With r2SCAN, we obtain for cubic AlP (+1.5% (111) biaxial strain) a lowest optical phonon at the zone centre (negative if imaginary) of 424.7 cm⁻¹, a mean electronic relative permittivity of 7.361, a mean lattice thermal conductivity at 300 K of 99.55 W/(m K), a lattice thermal conductivity across the c axis at 300 K of 97.91 W/(m K), a lattice thermal conductivity along the c axis at 300 K of 102.8 W/(m K) and a mean lattice thermal conductivity at 300 K with a single isotope of each element of 99.55 W/(m K). When unstrained AlP (F-43m) is measured, the electronic permittivity is 7.54 and the thermal conductivity is 0.9 W/(cm K) (300 K). When unstrained AlP (zincblende, F-43m) is measured, the thermal conductivity is 90 W/(m K).

With PBEsol, we obtain for SrOF (space group C2/m) (with the lattice vectors of CaOF) a lowest optical phonon at the zone centre (negative if imaginary) of 45.11 cm⁻¹, a mean electronic relative permittivity of 2.855 and a long-wavelength refractive index (mean over directions) of 1.690.

With PBEsol, we obtain for ZnRhY (space group Cmcm) a lowest optical phonon at the zone centre (negative if imaginary) of 107.4 cm⁻¹, an electron-phonon coupling constant λ of 0.316 and an electrons' mean free path at 300 K of 7.410 nm.

With PBEsol, we obtain for LaPtGe2Si (space group I4mm) a lowest optical phonon at the zone centre (negative if imaginary) of 89.66 cm⁻¹, a resistivity from phonons at 300 K (in the basal plane) of 14.60 μΩ cm, a resistivity from phonons at 300 K (along c) of 40.35 μΩ cm, an electron-phonon coupling constant λ of 0.344 and an electrons' mean free path at 300 K of 10.56 nm.

With r²SCAN+D3(BJ), we obtain for TlCl2Br (space group Cm) (at 4.5 GPa) a lowest optical phonon at the zone centre (negative if imaginary) of 32.92 cm⁻¹.

Calculations on Pt$_{5}$ZnP (space group P4/mmm) with r2SCAN yield a lowest optical phonon at the zone centre (negative if imaginary) of 60.24 cm⁻¹.

Calculations on ordered GeSe$_{0.5}$Te$_{0.5}$ (space group R3m) (+3% [1-100] uniaxial strain) with rVV10 yield a lowest optical phonon at the zone centre (negative if imaginary) of 42.77 cm⁻¹.

Calculations on ordered Ge$_{0.5}$Si$_{0.5}$S$_{2}$ (space group I-4) with r2SCAN yield a lowest optical phonon at the zone centre (negative if imaginary) of 112.3 cm⁻¹, a mean lattice thermal conductivity at 300 K of 9.447 W/(m K), a lattice thermal conductivity across the c axis at 300 K of 8.277 W/(m K), a lattice thermal conductivity along the c axis at 300 K of 11.79 W/(m K) and a mean lattice thermal conductivity at 300 K with a single isotope of each element of 9.669 W/(m K).

With PBEsol, we obtain for ScZrSnN (space group P-6m2) a lowest optical phonon at the zone centre (negative if imaginary) of 65.44 cm⁻¹, a resistivity from phonons at 300 K (in the basal plane) of 16.80 μΩ cm, a resistivity from phonons at 300 K (along c) of 119.4 μΩ cm, an electron-phonon coupling constant λ of 0.358 and an electrons' mean free path at 300 K of 8.156 nm.

With HSEsol+SOC, we obtain for ordered CsLi$_{2}$As$_{0.5}$Sb$_{0.5}$ (space group Pmm2) a lowest optical phonon at the zone centre (negative if imaginary) of 30.65 cm⁻¹.

Calculations on BeCdGeOS<sub>3</sub> (space group P1, No. 1) (biaxial ε<sub>∥</sub> = +1%, (010) plane) with PBEsol yield a lowest optical phonon at the zone centre (negative if imaginary) of 83.44 cm⁻¹, a mean electronic relative permittivity of 5.909 and a long-wavelength refractive index (mean over directions) of 2.431.

With PET-MAD-S 1.6 (machine-learned potential), we obtain for PbFr$_{2}$Cl$_{4}$ (space group I4/mmm) a lowest optical phonon at the zone centre (negative if imaginary) of 22.86 cm⁻¹.

Calculations on MoWZrTa (space group P4mm) with PBEsol yield a lowest optical phonon at the zone centre (negative if imaginary) of 108.5 cm⁻¹, a resistivity from phonons at 300 K (in the basal plane) of 13.57 μΩ cm, a resistivity from phonons at 300 K (along c) of 14.88 μΩ cm, an electron-phonon coupling constant λ of 0.755 and an electrons' mean free path at 300 K of 4.569 nm.

With rVV10, we obtain for Pt$_{3}$SSe$_{2}$Te$_{3}$ (space group P3m1) (+3% [1-100] uniaxial strain) a lowest optical phonon at the zone centre (negative if imaginary) of 26.51 cm⁻¹.

Calculations on Sc2Se3 (space group R-3) with PBEsol yield a lowest optical phonon at the zone centre (negative if imaginary) of 90.62 cm⁻¹.

Calculations on ZnBeGe$_{2}$As$_{4}$ (space group I-4) (+2.25% shear deformation between [100] and [001]) with PBEsol yield a lowest optical phonon at the zone centre (negative if imaginary) of 80.64 cm⁻¹.